Calculated properties

Task: estimate the HSE06 hybrid DFT result for the zinc selenide ZnSe.
Answer: isotropic modulus of rigidity 29.4 GPa, Young's modulus of a randomly oriented polycrystal 76.0 GPa, Poisson coefficient ν in the isotropic approximation 0.295, elastic tensor component C11 86.5 GPa, elastic tensor component C12 49.6 GPa and elastic tensor component C13 49.6 GPa
In experiments on it, the shear modulus is 29.1 GPa, the Young's modulus is 70.97 GPa, the Poisson's ratio is 0.28 (sphalerite, CVD material), the C11 is 90.09 GPa (single crystal, 298 K) and the C12 is 48.8 GPa (cubic, 293 K).

Task: estimate the DFT (PBEsol) result for the lithium yttrium fluoride LiYF4 (space group I41/a).
Answer: elastic tensor component C33 164 GPa, elastic tensor component C44 38.7 GPa and elastic tensor component C66 21.9 GPa
Experiment gives LiYF4 (I41/a) a C33 of 156 GPa (ultrasonic), a C44 of 40.6 GPa (ultrasonic) and a C66 of 17.7 GPa (tetragonal, single crystal, 298 K).

Task: estimate the MS2 result for orthorhombic NiSi (space group Pnma).
Answer: elastic tensor component C33 251 GPa, elastic tensor component C44 118 GPa and elastic tensor component C66 143 GPa

Task: estimate the DFT-LDA result for zinc-blende GaAs (space group F-43m).
Answer: bulk modulus B 74 GPa
Measurements on GaAs (F-43m) find a bulk modulus of 75.5 GPa.

Q: What does G₀W₀@r2SCAN, plus r2SCAN's shift by spin-orbit coupling give for the palladium selenide PdSe (space group P42/mbc) (r2SCAN-optimized structure)?
A: The computed electronic band gap is 0.67 eV.
Experimentally, PdSe (P42/m) has a band gap of 0.2 eV (thermal gap).

Q: What does r2SCAN+rVV10 give for β-MgMoO4 (space group C2/m)?
A: The E_coh is 5.71 eV atom⁻¹.

Task: estimate the r2SCAN+D3 result for rhombohedral InSe.
Answer: cell parameter a 4.022 angstrom and c-axis lattice parameter 25.306 angstrom
As measured, it has a = 4 Å (rhombohedral, X-ray diffraction).

Q: What does vdW-DF3-opt2 give for CuAs2O4 (space group P42/mbc)?
A: The isotropic modulus of rigidity is 11.9 GPa, the Young's modulus of a randomly oriented polycrystal is 32.1 GPa, the Poisson coefficient ν in the isotropic approximation is 0.343, the elastic tensor component C11 is 33.8 GPa, the elastic tensor component C12 is 29.2 GPa and the elastic tensor component C13 is 18.6 GPa.